First-principles data

Task: estimate the LDA result for tetragonal NaAuF4 (No. 140).
Answer: volume per atom 12.6 Å³/atom
When NaAuF4 (I4/mcm) is measured, the volume is 13.90 Å³/atom (diffraction).

Task: estimate the HSE06+D3 result for monoclinic MgOCl (No. 12).
Answer: volume per atom 15.6 Å³/atom

Q: What does rMS-RPBEl give for tetragonal LaNiPdAs2 (No. 119)?
A: The volume per atom is 18.3 Å³/atom.

Task: estimate the GGA-PBEsol result for MoPAs (Cmc21).
Answer: volume per atom 15.4 Å³/atom